{"formula": "InAl2P3", "sg": "I-4m2", "case": "+2% biaxial strain in the (001) plane, other dimensions held", "xc": "DD-PBE0", "computed direct gap E_g,dir [eV]": 2.387}
{"formula": "RbBaSbCl6", "sg": "P312", "xc": "r2SCAN0", "computed direct gap E_g,dir [eV]": 5.382}
{"formula": "PbHfO3", "sg": "C2/m", "experiment": "PbHfO3 (perovskite, Pbam): band gap = 3.4 eV (optical measurement)", "xc": "HSE", "computed direct gap E_g,dir [eV]": 3.853}
{"formula": "ZrTiGeS6", "sg": "P3m1", "xc": "DFT-LDA", "remark": "doubtful: the gap is so narrow that the bands may be crossed or inverted", "computed direct gap E_g,dir [eV]": 0.463}
{"formula": "CsAgI2", "sg": "P4/nmm", "case": "on the lattice of CsAgBr2", "xc": "r2SCAN+D3(BJ)+SOC", "computed direct gap E_g,dir [eV]": 2.052}
{"formula": "InGaZnO4", "sg": "R3m", "case": "-1% biaxial strain in the (10-10) plane", "experiment": "unstrained InGaZnO4 (R-3m): band gap = 3.27 eV (powder, optical gap)", "xc": "r²SCAN", "computed direct gap E_g,dir [eV]": 1.744}
{"formula": "orthorhombic Cd2SnO4", "case": "+1.2% shear strain between [001] and [010]", "xc": "TASK", "computed direct gap E_g,dir [eV]": 2.005}
{"formula": "SiGe", "sg": "P3m1", "xc": "HSE", "computed direct gap E_g,dir [eV]": 1.471}
{"formula": "tetragonal SiS2", "sg": "I-42d", "case": "-0.8% biaxial strain in the (001) plane", "xc": "GW (G0W0 from r2SCAN)", "computed direct gap E_g,dir [eV]": 4.792}
{"formula": "pyrite-type SiN2", "case": "+1.5% uniaxial strain along [110], other dimensions held", "xc": "HSE", "computed direct gap E_g,dir [eV]": 7.134}
{"formula": "LaCuS2", "sg": "P3m1", "xc": "r2SCANh", "computed direct gap E_g,dir [eV]": 2.951}
{"formula": "MgAl2O4 spinel", "xc": "mBJ", "computed direct gap E_g,dir [eV]": 7.507}
{"formula": "chalcopyrite Ga0.5Al0.5As", "xc": "HSE", "computed direct gap E_g,dir [eV]": 2.111}
{"formula": "GeSbSe3", "sg": "R-3", "xc": "r2SCAN+D3(BJ)", "computed direct gap E_g,dir [eV]": 0.343}
{"formula": "Ba2Sr2P2O", "sg": "I4/mmm", "case": "-1% biaxial strain in the (001) plane", "xc": "mTASK", "computed direct gap E_g,dir [eV]": 2.044}
{"formula": "ZrFeRhGa", "sg": "F-43m", "xc": "HSE", "computed direct gap E_g,dir [eV]": 0.865}